Simulation summary

According to the RPA on the volume (on r²SCAN's orbitals), BaThN2 (R-3m) has a volume by the RPA of 19.79 Å³ per atom.

At the HSE06 level, SrSm2Al2O7 (I4/mmm) (remark: 4f levels left out) shows a calculated band gap of 5.06 eV.

At the r2SCAN level, Mg2CdO3 (P-3m1) shows a bulk modulus of 158 GPa.

At the r2SCAN level, Mn12Ge5 (R32) (remark: the magnetic order is undecided) shows a largest atomic moment of 3.72 μB, a magnetisation of 0.65 T, a size of the spin polarisation at Fermi level of 19 % and a lead of parallel spins over the best other order of -80 meV per magnetic atom.

At the r2SCAN level, Sc4TaN5 (I4/m) shows a net magnetic moment of 0.00 μB per atom.

According to LAK, MgBeSi2P4 (I-4) has a formation energy of -0.44 eV per atom.

At the r²SCAN+U+rVV10 level, SrTe2 (I4/mcm) shows a bulk modulus of 37 GPa.

At the PBEsol+DMFT at 600 K with J = 0.2 eV, paramagnetic level, orthorhombic chromium vanadate (Cmcm) (j: 0.2, double counting: following, bands: pbesol, kelvin: 600) shows a paramagnet's gap by DMFT of 1.33 eV, a paramagnet's largest lasting local moment along one axis by DMFT of 2.71 μB and a largest instantaneous local moment along one axis by DMFT of 2.88 μB. In experiments on CrVO4 (orthorhombic CrVO4-type (phase III), Cmcm), the band gap is 2.62 eV (powder, 300 K, optical absorption).